First-principles data

## rhombohedral ordered MgS₀.₂₅Se₀.₅Te₀.₂₅ (R3m)
PBEsol results
remark: without LO-TO splitting
maximum zone-center phonon frequency (no LO-TO splitting): 368 cm⁻¹

## Li2O (Fm-3m), +2.25% shear strain between [001] and [110]
PBEsol results
remark: without LO-TO splitting
maximum zone-center phonon frequency (no LO-TO splitting): 538 cm⁻¹
observed: unstrained Li2O (antifluorite, Fm-3m): highest zone-centre phonon = 520 cm⁻¹ (powder, Raman spectroscopy)

## orthorhombic ordered Cs₀.₂₅Rb₀.₅Li₀.₂₅F (Imm2)
PBE0 results
remark: without LO-TO splitting
maximum zone-center phonon frequency (no LO-TO splitting): 361 cm⁻¹

## tetragonal NiTiZr (P4/nmm)
PET-OMat-S (machine-learned potential) results
remark: without LO-TO splitting
maximum zone-center phonon frequency (no LO-TO splitting): 284 cm⁻¹

## L10 IrV (P4/mmm), ε_biax = +1% in the (100) plane, all other strains zero
r²SCAN results
remark: without LO-TO splitting
maximum zone-center phonon frequency (no LO-TO splitting): 230 cm⁻¹

## RuO4 (I-42m), at 6 GPa
PET-MAD-S 1.6+D3(BJ) (machine-learned potential) results
remark: without LO-TO splitting
maximum zone-center phonon frequency (no LO-TO splitting): 960 cm⁻¹

## orthorhombic CdNa₂Cl₄ (Cmmm)
PBEsol results
remark: without LO-TO splitting
maximum zone-center phonon frequency (no LO-TO splitting): 220 cm⁻¹

## rhombohedral iron diboride (R-3m)
PBEsol results
remark: without LO-TO splitting
maximum zone-center phonon frequency (no LO-TO splitting): 918 cm⁻¹

## cubic NiPd (Pm-3m)
PET-OMat-S (machine-learned potential) results
remark: without LO-TO splitting
maximum zone-center phonon frequency (no LO-TO splitting): 209 cm⁻¹

## tetragonal ordered Sr₀.₅Ca₀.₅O (I4₁/amd)
rigid-ion Morse (force field) results
remark: without LO-TO splitting
maximum zone-center phonon frequency (no LO-TO splitting): 478 cm⁻¹

## tetragonal Sn₄AgCo (P4/mmm)
r²SCAN results
remark: without LO-TO splitting
maximum zone-center phonon frequency (no LO-TO splitting): 171 cm⁻¹

## tetragonal PtRu (P4/nmm)
PBEsol results
remark: without LO-TO splitting
maximum zone-center phonon frequency (no LO-TO splitting): 239 cm⁻¹

## cubic BAs (F-43m)
r²SCAN results
remark: without LO-TO splitting
maximum zone-center phonon frequency (no LO-TO splitting): 699 cm⁻¹
observed: highest zone-centre phonon = 698 cm⁻¹ (zinc blende, single crystal, 294 K, Raman spectroscopy)

## Ca2TeCl2 (P-3m1), on the lattice of Sr2TeCl2
PBEsol results
remark: without LO-TO splitting
maximum zone-center phonon frequency (no LO-TO splitting): 194 cm⁻¹

## rhombohedral HfCdN₂ (R-3m)
SevenNet-l3i5 (machine-learned potential) results
remark: without LO-TO splitting
maximum zone-center phonon frequency (no LO-TO splitting): 593 cm⁻¹

## trigonal Pt₂TaSSe₅ (P3m1), biaxial ε∥ = -0.8%, (0001) plane
r2SCAN+D3(BJ) results
remark: without LO-TO splitting
maximum zone-center phonon frequency (no LO-TO splitting): 330 cm⁻¹